DFT results

| Formula | Symmetry | System | Functional | Formation energy [eV/atom] | experiment |
|---|---|---|---|---|---|
| rhombohedral Fe₈Al₃ | No. 166 | - | r²SCAN | -0.17 | - |
| monoclinic Hf₆Zr₃₀C₃₆O | No. 6 | NM calculation | r²SCAN | -1.01 | - |
| olivine-type LiMgPO₄ | - | - | r²SCAN | -2.78 | - |
| rock-salt ZrC | Fm-3m | no spin | r²SCAN | -1.00 | ZrC (fcc metal sublattice, Fm-3m): formation enthalpy -197 kJ/mol (298 K) |
| Ba8TaNb15O48 | Cm | - | r²SCANh | -3.12 | - |
| cubic ScNi | No. 221 | NM calculation | r²SCAN | -0.47 | ScNi (Pm-3m): formation enthalpy -89.4 kJ/mol (powder, direct synthesis calorimetry) |
| monoclinic LaNi₂In₂ | No. 12 | - | r²SCAN | -0.45 | - |
| cubic Rh₃Ge₇ | No. 229 | - | r²SCAN | -0.26 | - |
| tetragonal BaO2 | I4/mmm | - | r²SCAN0 | -2.07 | formation enthalpy -644 kJ/mol (tetragonal) |
| orthorhombic Sc₃AlB₄ | No. 47 | - | r²SCAN | -0.76 | - |
| orthorhombic Y₃Co₂Si₇ | No. 65 | - | r²SCAN | -0.63 | - |
| D022 VPt₃ | No. 139 | - | r²SCAN | -0.52 | formation enthalpy -110 kJ/mol (direct synthesis calorimetry at 1473 K) |